trigonal Ge<sub>2</sub>SbGaTe<sub>5</sub> in P3m1, no. 156 by r2SCAN meta-GGA (remark: doubtful: it includes the strain energy of another functional's geometry) => energy of formation -0.1 eV/atom
monoclinic ordered Ge<sub>0.9</sub>Sn<sub>0.05</sub>Si<sub>0.05</sub> in Cm, no. 8 by PET-OMat-S (machine-learned potential) => energy of formation 0.0 eV/atom
HfTaNbTiO8 in Cmm2 by DFT (PBE) => energy of formation -2.9 eV/atom
tetragonal ThRh<sub>2</sub>Si<sub>2</sub> in I4/mmm, no. 139 by r2SCAN meta-GGA => energy of formation -1.1 eV/atom
orthorhombic ordered Sb<sub>2</sub>Se<sub>1.5</sub>S<sub>1.5</sub> in Pmn2<sub>1</sub>, no. 31 by r2SCAN meta-GGA (remark: doubtful: it includes the strain energy of another functional's geometry) => energy of formation -0.3 eV/atom
BaAl4 in I4/mmm by DFT (PBEsol) (remark: doubtful: it includes the strain energy of another functional's geometry) => energy of formation -0.3 eV/atom; vs experimental value: formation enthalpy -28 kcal/mol (298 K)
orthorhombic ordered V<sub>2</sub>CoNiSi<sub>0.5</sub>Ge<sub>1.5</sub> in Fmm2, no. 42 by BLYP (remark: doubtful: it includes the strain energy of another functional's geometry) => energy of formation -0.3 eV/atom
rhombohedral Pt<sub>3</sub>PdBi<sub>8</sub> in R-3, no. 148 by MACE-MPA-0 (machine-learned potential) => energy of formation -0.3 eV/atom
LaAlFe2O6 in R32 by DFT (PBEsol) => energy of formation -2.1 eV/atom
corundum-type In<sub>2</sub>O<sub>3</sub> in R-3c, no. 167 by PBE+D3 (remark: doubtful: it includes the strain energy of another functional's geometry) => energy of formation -1.5 eV/atom; vs experimental value: formation enthalpy -925.92 kJ/mol (α, 298 K)
orthorhombic TiVGe<sub>2</sub> in Imm2, no. 44 by DFT (PBE) (remark: doubtful: it includes the strain energy of another functional's geometry) => energy of formation -0.3 eV/atom
ilmenite MgTiO<sub>3</sub> by WC (remark: doubtful: it includes the strain energy of another functional's geometry) => energy of formation -3.0 eV/atom; vs experimental value: formation enthalpy -1570 kJ/mol (298 K, Kubaschewski's thermochemical tables)
monoclinic PtPdSe<sub>2</sub>S<sub>2</sub> in Pc, no. 7 by rev-vdW-DF2 => energy of formation -0.3 eV/atom
monoclinic In<sub>3</sub>Ga<sub>3</sub>P<sub>3</sub>Sb<sub>2</sub>As in Cm, no. 8 by optB88-vdW (remark: doubtful: it includes the strain energy of another functional's geometry) => energy of formation -0.2 eV/atom
monoclinic SnPtS<sub>2</sub>Se<sub>2</sub> in Pm, no. 6, nanosheet, layer number N = 1 by DFT-LDA (remark: doubtful: it includes the strain energy of another functional's geometry) => energy of formation -0.4 eV/atom
La2BiGaBr3 in P4/mmm by DFT (PBE) => energy of formation -1.0 eV/atom
orthorhombic CaBi<sub>2</sub> in Cmcm, no. 63 by SevenNet-0 (machine-learned potential) => energy of formation -0.6 eV/atom
Co2Ag2SiGe3 in Pm by PET-OMat-S (machine-learned potential) => energy of formation 0.0 eV/atom
zinc-blende AlN by DFT (PBEsol) => energy of formation -1.5 eV/atom; vs experimental value: AlN (P63mc): formation enthalpy -76.1 kcal/mol (298 K, dissociation pressure)
SnBiSbTe4 in R3m by PET-OMat-S (machine-learned potential) (remark: doubtful: it includes the strain energy of another functional's geometry) => energy of formation -0.2 eV/atom
trigonal Y<sub>3</sub>AlIn<sub>2</sub>N<sub>6</sub> in P3m1, no. 156 by DFT (PBEsol) => energy of formation -1.0 eV/atom
orthorhombic Ti<sub>2</sub>WSi<sub>6</sub> in C222, no. 21 by PET-OMAD-S (machine-learned potential) => energy of formation -0.6 eV/atom
CdI2-type RhTe<sub>2</sub> by PET-OMat-S (machine-learned potential) => energy of formation -0.4 eV/atom
monoclinic YScIn<sub>2</sub>N<sub>4</sub> in C2/m, no. 12 by MACE-MPA-0+D3(BJ) (machine-learned potential) => energy of formation -0.9 eV/atom
trigonal SnSi<sub>5</sub>C<sub>6</sub> in P3m1, no. 156 by revPBE+D3(BJ) (remark: doubtful: it includes the strain energy of another functional's geometry) => energy of formation -0.1 eV/atom
orthorhombic ordered Hf<sub>0.75</sub>Ti<sub>1.25</sub>N in Amm2, no. 38 by DFT (PBEsol) => energy of formation -1.4 eV/atom
rhombohedral YAlN<sub>2</sub> in R-3m, no. 166 by PET-MAD-S 1.6+D3(BJ) (machine-learned potential) => energy of formation -1.6 eV/atom
NbSnSeS3 in Pm by PBE+D3(BJ) => energy of formation -0.7 eV/atom
monoclinic GaAl<sub>5</sub> in C2/m, no. 12 by MACE-MPA-0 (machine-learned potential) => energy of formation 0.0 eV/atom
hexagonal BiPd in P6<sub>3</sub>/mmc, no. 194 by PET-MAD-S 1.6 (machine-learned potential) => energy of formation -0.3 eV/atom
orthorhombic PdPt<sub>5</sub>Ge<sub>3</sub> in Amm2, no. 38 by PET-OMat-S (machine-learned potential) => energy of formation -0.4 eV/atom
In4NPAs2 in Cm by PET-OMat-S (machine-learned potential) => energy of formation -0.1 eV/atom